Formula	Symmetry	Case	Functional	Computed Eg^dir [eV]	measured
tetragonal WO₃	P4/nmm, no. 129	-	BLYP	0.453	WO3 (P21/c): smallest direct gap 3.5 eV (direct optical gap, photoelectrochemical)
monoclinic ordered W₀.₅Mo₀.₅Te₂	Cm, no. 8	-	RPBE	0.999	-
KMgBi	P4/nmm	-	PBE0	1.633	band gap 0.02 eV (single crystal, 5.2 K, scanning tunnelling spectroscopy)
ScSbS3	-	sheet	PBEsol+SOC	1.398	-
cubic Au₂S	Pn3̄m, no. 224	-	DFT (r2SCAN)	2.433	-
monoclinic ordered In₀.₇₅Ga₀.₂₅N	C2/m, no. 12	-	DFT (LDA)	0.835	-
monoclinic Ga₄Al₂SbPAs₄	C2, no. 5	-	HSE06@PBE	1.307	-
monoclinic Hf₃S₄Se₂	Cm, no. 8	-	HSE06@PBE	1.792	-
rhombohedral PbBrI	R3m, no. 160	-1.2% equibiaxial strain in (0001)	GLLB-SC	4.099	-
tetragonal SrCdPF	P4/nmm, no. 129	constrained to the BaCdPF lattice	B3LYP	2.049	-
SiP2O7	P63/m	-	HSE06@PBE	8.129	-
rhombohedral ScBiSe₂Te	R3m, no. 160	-	GW (G₀W₀@PBE)	1.085	-
Pt₃TeSSe₄	-	two-dimensional structure, uniaxial strain of +1.6% parallel to the shortest primitive vector	DFT-PBE	1.211	-
tetragonal BaAg₂GeS₄	I4̄2m, no. 121	+3% biaxial strain parallel to (001), zero out-of-plane strain	DFT-PBEsol	1.008	-
rhombohedral Tl₃AsSe₃	R3m, no. 160	-2% equibiaxial strain in (101̄0)	HSE06@PBE	1.435	unstrained Tl3AsSe3 (R3m): band gap 1.3 eV
orthorhombic In₃P₂As	Pmm2, no. 25	+2% biaxial strain parallel to (001), zero out-of-plane strain	PBE0	1.358	-
trigonal ordered Mg₀.₅Zn₀.₅O	P3m1, no. 156	+0.5% equibiaxial strain in (0001)	DFT-PBEsol	1.689	Mg0.5Zn0.5O (alloy, P63mc): band gap 4.5 eV (film)
YSeH	P-6m2	-1.2% uniaxial strain along [11-20]	DFT-PBEsol	1.707	-
trigonal ordered CdS₀.₂₅Se₀.₇₅	P3m1, no. 156	-	SCAN	1.032	-
zincite (ZnO)	-	-1.5% equibiaxial strain in (0001)	HSE06@PBE	2.569	unstrained ZnO (P63mc): band gap 3.37 eV (powder, 10 K, photoluminescence)
zinc-blende InP	-	-1.2% equibiaxial strain in (110)	DFT-PBE	0.506	unstrained InP (F-43m): band gap 1.35 eV (300 K)
rhombohedral YSc₃InN₅	R3m, no. 160	+2.25% shear deformation between [11̄00] and [0001]	AM05	1.183	-
rhombohedral Al₂Se₃	R3, no. 146	+1.5% equibiaxial strain in (0001)	PBE0@PBE	2.610	unstrained Al2Se3 (wurtzite, P63mc): band gap 3.1 eV (298 K)
trigonal Al₃NP₂	P3m1, no. 156	+3% equibiaxial strain in (0001)	GW (G₀W₀@PBEsol)	0.974	-
orthorhombic ordered Sn₀.₅Ge₀.₅Se₀.₅Te₀.₅	Pmn2₁, no. 31	-1% strain applied along the [001] axis	optB88-vdW	0.730	-
monoclinic ordered Si₀.₅Ge₀.₅	Pm, no. 6	[010] axis strained by +1.6%, remaining dimensions unchanged	HSE06@PBE	0.694	-
CsLuSn2O6	Amm2	at 1.5 GPa	DFT (r2SCAN)	2.321	-
Mg4TeSe3	R3m	-	hybrid DFT (HSE06)	2.371	-
rock-salt AgCl	Fm3̄m, no. 225	+3% equibiaxial strain in (110)	GFN1-xTB (tight binding)	3.077	unstrained AgCl (Fm-3m): smallest direct gap 5.15 eV (single crystal, direct transition at zone centre)
rutile HfO₂	-	-	GLLB-SC	7.086	HfO2 (phase not stated): smallest direct gap 5.9 eV
tetragonal KAgO	I4/mmm, no. 139	-	HSE06@PBE	3.002	-
LiGaGe-type LiZnSb	-	-	DFT-PBE	0.425	-